First-principles data

Q: What does DFT-HSE06 give for NiPtScSn [F-43m]?
A: The atomic volume is 16.4 Å³/atom.

In the lab, RuO2 (P42/mnm) shows a volume of 10.46 Å³/atom (diffraction).
Task: estimate the WC result for rutile-type ruthenia.
Answer: atomic volume 10.4 Å³/atom

Task: estimate the DFT-HSE06 result for Al₂AsCuS₂ [I-4m2].
Answer: atomic volume 20.0 Å³/atom

Q: What does MACE-MPA-0 (machine-learned potential) give for BrCl₅InSr₂Tl [P1]?
A: The atomic volume is 36.0 Å³/atom.

Task: estimate the vdW-DF2 result for Sn2Ge4SiC [Fmm2] (+0.8% uniaxial strain along [001]).
Answer: atomic volume 25.0 Å³/atom

Task: estimate the DFT-HSE06 result for Rh2In3 [P-3m1] (at 4 GPa).
Answer: atomic volume 18.5 Å³/atom

Task: estimate the PET-MAD-S 1.6 (machine-learned potential) result for Zr6Ga2P [P-62m].
Answer: atomic volume 20.1 Å³/atom

Q: What does DFT-r2SCAN give for Au2Al [Cmc21]?
A: The atomic volume is 17.2 Å³/atom.

Q: What does DFT-PBEsol give for Al3NP2 [P3m1] (at 10 GPa)?
A: The atomic volume is 15.5 Å³/atom.

Q: What does rMS-RPBEl give for Al₂LaSi₂ [P-3m1]?
A: The atomic volume is 21.9 Å³/atom.

Q: What does r2SCAN+SOC give for CdGeK₂S₄ [I-4]?
A: The atomic volume is 27.0 Å³/atom.

Q: What does PET-OMat-S (machine-learned potential) give for MgSm2Y [P4mm]?
A: The atomic volume is 30.8 Å³/atom.